Calculated properties

crystal	space group	case	experimental value	functional	remark	result
intermetallic Tm3Ru2Ga9	Immm, orthorhombic	-	-	r2SCAN	-	ΔE_f -0.63 eV per atom
chalcopyrite AlAs2Ga	-	-	-	HSE06	-	calculated min. direct gap 2.08 eV; calculated SOC-corrected band gap 1.97 eV
Bi4As2Se3	P-3m1	-	-	r2SCAN+rVV10	-	average volume per atom 28.0 Å³/atom
lanthanum silver cadmium arsenide LaAgCdAs2	P3m1, trigonal	-	-	r2SCAN	-	shear modulus of elasticity 30 GPa; Young's modulus 79 GPa
nickel zinc boride Ni20Zn3B6	Fm-3m, cubic	-	-	r2SCAN	-	ΔE_f -0.27 eV per atom
manganese indium gallium nitride MnIn7Ga24N32	P-43m, cubic	-	-	r2SCANh	the magnetic order is undecided	maximum local magnetic moment 3.25 μ_B; μ_0M_s 0.06 T
chalcopyrite ZnSiP2	I-42d	-	-	the study of doping limits (r2SCAN, against HSE06's band edges)	-	n-type doping limit below the conduction band minimum -0.05 eV; E_pin(p-type) − E_VBM -0.06 eV
intermetallic GdZn	Pm-3m, cubic	-	-	r2SCAN	-	bulk elastic modulus 62 GPa
praseodymium erbium silicide Pr2ErSi2	P4/mbm, tetragonal	-	-	r2SCAN	-	average vacancy-set energy 1.88 eV
BiGeLa(111) surface	Cmcm, orthorhombic	-	-	r2SCAN	-	non-dissociative H2 adsorption energy with the r2SCAN functional -0.11 eV
delafossite cuprous aluminate	R-3m, rhombohedral	-	-	B3LYP	-	ΔE_f -2.38 eV per atom
barium zinc arsenide BaZn2As2	P-3m1, trigonal	-	BaZn2As2 (Pnma): volume = 23.19 Å³/atom (diffraction)	r2SCAN	-	average volume per atom 24.1 Å³/atom
AsRhS	P213, cubic	-	-	r2SCAN	-	average volume per atom 16.3 Å³/atom
intermetallic Hf2Ag(332) surface	I4/mcm, tetragonal	-	-	r2SCAN+rVV10	-	vacuum work function 4.13 eV
niningerite (magnesium sulfide)	-	Na_Mg	-	the study of a defect (r2SCAN, against HSE06's band edges, with one trapped carrier's self-interaction removed)	-	mid-gap defect formation energy in the most favourable chemical-potential limit -0.44 eV
silver zinc indium telluride AgZnInTe3	C2221, orthorhombic	-	-	r2SCAN	-	magnetization M 0.00 μB/atom